Computed values

Within r2SCAN+U, double perovskite MnNiTb<sub>2</sub>O<sub>6</sub> is found to have a shear modulus of 92 GPa and a Young's modulus of 239 GPa.
Within r2SCAN, tetragonal Cd<sub>5</sub>Se<sub>4</sub>S (No. 82) is found to have a shear modulus of 16 GPa and a Young's modulus of 43 GPa.
cubic MgY<sub>3</sub>O (No. 221) was studied in r2SCAN, where its shear modulus equals 53 GPa and its Young's modulus equals 128 GPa.
Y6C2N (C2/m) was studied in r2SCAN+D4, where its shear modulus equals 36 GPa and its Young's modulus equals 91 GPa.
Within r2SCAN, hexagonal CoFe<sub>3</sub>Nb<sub>2</sub> (No. 194) is found to have a shear modulus of 80 GPa and a Young's modulus of 206 GPa.
tetragonal Mo<sub>6</sub>Ta (No. 139) was studied in r2SCAN, where its shear modulus equals 125 GPa and its Young's modulus equals 323 GPa.
Sr2CuO2Br (R-3m) was studied in r2SCAN+rVV10, where its shear modulus equals 20 GPa and its Young's modulus equals 55 GPa.
rhombohedral ZnHgS<sub>2</sub> (No. 160) was studied in r2SCAN, where its shear modulus equals 22 GPa and its Young's modulus equals 59 GPa.
Within r2SCAN, rhombohedral InGeSe<sub>3</sub> (No. 148) is found to have a shear modulus of 14 GPa and a Young's modulus of 35 GPa.
tetragonal InLaO (No. 129) was studied in r2SCAN, where its shear modulus equals 18 GPa and its Young's modulus equals 48 GPa.
Within r2SCAN+rVV10, orthorhombic NbCaO<sub>3</sub> (No. 62) is found to have a shear modulus of 83 GPa and a Young's modulus of 217 GPa.
orthorhombic Ga<sub>3</sub>Cu<sub>2</sub>Hf<sub>3</sub> (No. 63) was studied in r2SCAN, where its shear modulus equals 81 GPa and its Young's modulus equals 203 GPa.
In experiments on Mo5Si3 (I4/mcm), the shear modulus is 126 GPa (single crystal, average of single-crystal elastic constants) and the Young's modulus is 323 GPa (single crystal, average of single-crystal elastic constants). tetragonal pentamolybdenum trisilicide (No. 140) was studied in PBEsol, where its shear modulus equals 130 GPa and its Young's modulus equals 334 GPa.
Ca3Pd4As4 (Immm) was studied in r2SCAN, where its shear modulus equals 32 GPa and its Young's modulus equals 85 GPa.
AlTi7N8 (Fm-3m) was studied in r2SCAN+rVV10, where its shear modulus equals 198 GPa and its Young's modulus equals 486 GPa.
tetragonal ZrZn<sub>4</sub>Cd<sub>11</sub>Te<sub>16</sub> (No. 121) was studied in r2SCAN+rVV10, where its shear modulus equals 15 GPa and its Young's modulus equals 39 GPa.
monoclinic LiInW<sub>2</sub>O<sub>8</sub> (lithium indium tungstate) (No. 15) was studied in r2SCAN, where its shear modulus equals 52 GPa and its Young's modulus equals 133 GPa.
Within r2SCAN+rVV10, tetragonal Sc<sub>2</sub>Sr<sub>3</sub>O<sub>6</sub> (No. 139) is found to have a shear modulus of 56 GPa and a Young's modulus of 144 GPa.
Mn6Fe7 (I4/mmm) was studied in r2SCAN, where its shear modulus equals 59 GPa and its Young's modulus equals 150 GPa.
Within r2SCAN+U, scheelite-type gadolinium vanadate is found to have a shear modulus of 61 GPa and a Young's modulus of 162 GPa.
gittinsite (ZrCaSi<sub>2</sub>O<sub>7</sub>) was studied in r2SCAN+rVV10, where its shear modulus equals 66 GPa and its Young's modulus equals 172 GPa.
Within r2SCAN+rVV10, triclinic TiZn<sub>3</sub>Hg<sub>8</sub>Te<sub>12</sub> (No. 1) is found to have a shear modulus of 15 GPa and a Young's modulus of 40 GPa.
orthorhombic Au<sub>3</sub>Pd<sub>4</sub>Ca (No. 51) was studied in r2SCAN, where its shear modulus equals 36 GPa and its Young's modulus equals 97 GPa.
Within r2SCAN, triclinic BiTaO<sub>4</sub> (bismuth tantalate) (No. 2) is found to have a shear modulus of 59 GPa and a Young's modulus of 147 GPa.
Within r2SCAN+rVV10, MgTi4Co5 (R-3m) is found to have a shear modulus of 93 GPa and a Young's modulus of 232 GPa.
Within r2SCAN, hexagonal GaZr<sub>3</sub>C<sub>2</sub> (No. 194) is found to have a shear modulus of 112 GPa and a Young's modulus of 271 GPa.
Within r2SCAN+rVV10, rhombohedral Lu<sub>2</sub>SI<sub>2</sub> (No. 166) is found to have a shear modulus of 14 GPa and a Young's modulus of 37 GPa.
tetragonal IrNi<sub>3</sub>Sc<sub>2</sub>Ge<sub>4</sub> (No. 99) was studied in r2SCAN, where its shear modulus equals 31 GPa and its Young's modulus equals 87 GPa.
Within r2SCAN, trigonal TiY<sub>2</sub>N<sub>3</sub> (No. 164) is found to have a shear modulus of 140 GPa and a Young's modulus of 340 GPa.
Within r2SCAN, tetragonal CrMn<sub>31</sub>N<sub>32</sub> (No. 139) is found to have a shear modulus of 128 GPa and a Young's modulus of 318 GPa.
Mg2BN2Br (C2/c) was studied in r2SCAN, where its shear modulus equals 31 GPa and its Young's modulus equals 82 GPa.
monoclinic Ti<sub>2</sub>In<sub>3</sub>FeO<sub>10</sub> (No. 4) was studied in r2SCAN+U, where its shear modulus equals 92 GPa and its Young's modulus equals 238 GPa.